DFT results

Q: What does DFT-PBE give for orthorhombic ordered Nb0.5Ta0.5O2 (Cmmm, #65)?
A: The volume is 12.0 Å³/atom.

Q: What does DFT-PBEsol give for rhombohedral InGaS3 (R3c, #161)?
A: The lowest optical phonon at the zone centre (negative if imaginary) is 64.25 cm⁻¹.

Task: estimate the PBE+D3(BJ) result for trigonal WMoS2Se2 (P3m1, #156) (-1.2% (0001) biaxial strain).
Answer: static dielectric constant 13.2

Task: estimate the DFT (LDA) result for monoclinic ZrPtSe4 (P2/m, #10) (remark: doubtful: the gap is so narrow that the bands may be crossed or inverted).
Answer: theoretical smallest direct gap 0.408 eV

Task: estimate the PET-MAD-S 1.6 (machine-learned potential) result for wurtzite Si0.5Ge0.5 (-2% uniaxial strain parallel to [1-100]).
Answer: energy relative to the unstrained cell 3.693 meV/atom and uniaxial stress, positive in tension -2.724 GPa

Q: What does DFT (LDA) give for rhombohedral K2TaNbO6 (R-3m, #166)?
A: The electron effective mass is 0.38 m_e.

Task: estimate the DFT-PBEsol result for orthorhombic AuCdGe8 (Cmmm, #65) (remark: doubtful).
Answer: density of states within about 0.2 eV of the Fermi level 0.360 states/eV per atom

Task: estimate the DFT-r2SCAN result for orthorhombic SrCaRu2O6 (Imm2, #44).
Answer: formation energy -2.08 eV/atom

Task: estimate the B3LYP result for orthorhombic PbSi3Ge4 (Amm2, #38) (remark: doubtful: the k-mesh, or the interpolation on it, may be too coarse).
Answer: theoretical smallest direct gap 0.605 eV

Q: What does LAK give for tetragonal Ti4CN2 (I4/mmm, #139)?
A: The density of states within about 0.2 eV of the Fermi level is 0.577 states/eV per atom.

Q: What does DFT-r2SCAN give for zinc blende GaSb (lattice parameters set to AlSb values)?
A: The theoretical smallest direct gap is 0.248 eV.
Measurements on unstrained GaSb (zinc blende, F-43m) find a band gap of 0.73 eV (300 K, direct).

Task: estimate the SevenNet-0 (machine-learned potential) result for rhombohedral Hf8C5 (R-3m, #166) (-1% (0001) biaxial strain).
Answer: energy relative to the unstrained cell 2.977 meV/atom and mean in-plane stress, positive in tension -3.158 GPa

Q: What does TASK give for tetragonal ordered GaP0.25As0.75 (I-42m, #121) (-1.5% (001) biaxial strain)?
A: The hole mass (harmonic mean over directions) is 0.175 m_e.

Task: estimate the Vashishta (force field) result for alpha-quartz SiO2 (P3221) (+0.5% biaxial strain in the (0001) plane).
Answer: energy relative to the unstrained cell 0.150 meV/atom and mean in-plane stress, positive in tension 0.383 GPa

Q: What does DFT-PBE give for Ba2AlTaO6 (P4/mmm)?
A: The formation energy is -2.98 eV/atom.

Task: estimate the DFT (LDA) result for Ti3W2VN6 (Amm2) (at 2 GPa).
Answer: density of states within about 0.4 eV of the Fermi level 0.407 states/eV per atom

Q: What does PET-OMat-S (machine-learned potential) give for hexagonal Na3P?
A: The bulk modulus is 24 GPa.
In the lab, it shows a bulk modulus of 26.5 GPa (hexagonal Na3As-type, powder, 300 K, XRD pressure-volume data).

Task: estimate the DFT-r2SCAN result for a sheet of FeTe (remark: doubtful; without LO-TO splitting).
Answer: highest zone-center phonon 256 cm-1

Task: estimate the PET-OMat-S (machine-learned potential) result for trigonal TaSi5C5Sn (P3, #143) (+3% uniaxial strain parallel to [11-20]).
Answer: energy relative to the unstrained cell 7.957 meV/atom and uniaxial stress, positive in tension 6.681 GPa

Q: What does DFT-r2SCAN give for tetragonal KInF4 (I-4m2, #119) (lattice parameters set to KGaF4 values)?
A: The theoretical smallest direct gap is 4.704 eV.

Q: What does RPBE give for monoclinic ordered Hf0.25Ti0.75O2 (C2/m, #12)?
A: The theoretical band gap is 1.93 eV.

Task: estimate the revPBE result for a sheet of MoS2.
Answer: mean in-plane Young's modulus of the sheet 120.5 N/m

Q: What does DFT-PBEsol give for tetragonal Pb2ZrSnO6 (P4mm, #99) (lattice parameters set to Pb2ZrTiO6 values)?
A: The lowest optical phonon at the zone centre (negative if imaginary) is -122.5 cm⁻¹, the mean electronic relative permittivity is 6.101, the long-wavelength refractive index (mean over directions) is 2.470 and the birefringence (extraordinary less ordinary index) is -0.100.

Q: What does PET-OMat-S (machine-learned potential) give for Y3Sc2AlN6 (P3m1)?
A: The volume is 12.6 Å³/atom.

Task: estimate the PET-MAD-S 1.6 (machine-learned potential) result for cubic Sc2AuSn (F-43m, #216).
Answer: volume 20.9 Å³/atom

Task: estimate the rev-vdW-DF2 result for trigonal IrSe2 (P-3m1, #164) (+1.2% (0001) biaxial strain).
Answer: density of states at the Fermi level 0.662 states/eV per atom, mean Fermi velocity 3.964 10⁵ m/s, energy relative to the unstrained cell 3.530 meV/atom and mean in-plane stress, positive in tension 2.305 GPa

Task: estimate the DFT-r2SCAN result for hexagonal Ta5NbN6 (P-62m, #189).
Answer: density of states within about 0.4 eV of the Fermi level 0.097 states/eV per atom

Task: estimate the DFT-r2SCAN result for tetragonal Ti2BiAlO6 (P4/mmm, #123) (under 2.5 GPa).
Answer: volume 11.8 Å³/atom

Q: What does DFT-PBE give for orthorhombic HfPtSi2 (Pmma, #51)?
A: The density of states within about 0.2 eV of the Fermi level is 0.505 states/eV per atom.

Task: estimate the PET-MAD-S 1.6 (machine-learned potential) result for hexagonal ZnReN2 (P63/mmc, #194) (remark: doubtful: it relaxed to a cell whose proportions differ from the given one's by over 8%).
Answer: elastic constant C44 69.92 GPa, Poisson's ratio (Hill average) 0.304, longitudinal speed of sound in a polycrystal 5.901 km/s, transverse speed of sound in a polycrystal 3.131 km/s and elastic Debye temperature 488.3 K

Q: What does DFT-PBEsol give for hexagonal TiSiC2 (P63mc, #186) (+0.8% uniaxial strain parallel to [0001])?
A: The lattice constant a is 3.219 Å, the lattice constant c is 10.37 Å, the density is 3.568 g/cm³, the mean distance to the nearest neighbour is 1.919 Å, the shortest distance from C to its first shell of neighbours is 1.885 Å and the longest distance from C to its first shell of neighbours is 2.111 Å.

Q: What does PBE+D3(BJ) give for Nb4S5Se3 (P3m1)?
A: The theoretical band gap is 0.00 eV.